Task: estimate the OFR2 result for TlCr5Se8 (C2/m).
Answer: lattice constant a 18.369 Å, lattice constant b 3.610 Å, lattice constant c 8.835 Å and cell angle β 104.31 degrees
In the lab, TlCr5Se8 (C2/m) shows a = 18.699, b = 3.594, c = 8.942 Å (diffraction, on the paper's own axes).

Q: What does PBE+D3 give for L21 Ni2SnV?
A: The lattice constant a is 5.973 Å.
When it is measured, a = 6.035 Å (diffraction).

Task: estimate the MS2 result for P2Se5 (P21/c, monoclinic).
Answer: lattice constant a 7.037 Å, lattice constant b 21.442 Å, lattice constant c 5.962 Å and cell angle β 113.99 degrees

Task: estimate the HSEsol result for B6Gd (Pm-3m, cubic).
Answer: lattice constant a 4.076 Å
Experiment gives B6Gd (Pm-3m) a = 4.112 Å (CaB6 type).

Task: estimate the BLYP result for antifluorite Mg2Ge (Fm-3m).
Answer: lattice constant a 6.471 Å
In the lab, it shows a = 6.39 Å.

Task: estimate the r2SCAN0 result for hexagonal FeGe.
Answer: lattice constant a 5.082 Å and lattice constant c 4.208 Å
In the lab, it shows a = 4.997 Å (hexagonal).

Task: estimate the revTPSS result for CuRbSe3Zr (Cmcm, orthorhombic).
Answer: lattice constant a 3.881 Å, lattice constant b 15.474 Å and lattice constant c 10.121 Å
Experimentally, it has a = 3.895 Å (single crystal, 293 K, single-crystal X-ray diffraction, on the paper's own axes).

Task: estimate the HSE06+D3 result for berthierite (FeS4Sb2) (Pnma, orthorhombic) (remark: D3 may have made this false).
Answer: lattice constant a 11.251 Å, lattice constant b 3.741 Å and lattice constant c 13.803 Å
Measurements on it find a = 11.423, b = 3.765, c = 14.174 Å (diffraction, on the paper's own axes).

Q: What does LDA give for PbBrF (P4/nmm)?
A: The lattice constant a is 4.102 Å and the lattice constant c is 7.382 Å.
Measurements on it find a = 4.18, c = 7.59 Å.

Task: estimate the revPBE result for 2D layered perovskite Cs3I9Sb2.
Answer: lattice constant a 8.993 Å and lattice constant c 11.246 Å
Measurements on Cs3I9Sb2 (P-3m1) find a = 8.435, c = 10.39 Å (diffraction).

Q: What does rev-vdW-DF2 give for AsCs3Nb2Se11 (Cc, monoclinic)?
A: The lattice constant a is 15.214 Å, the lattice constant b is 13.792 Å, the lattice constant c is 10.188 Å and the cell angle β is 97.89 degrees.

Task: estimate the r2SCAN0 result for half-Heusler HfPtSn.
Answer: lattice constant a 6.317 Å
Measurements on it find a = 6.31 Å (diffraction).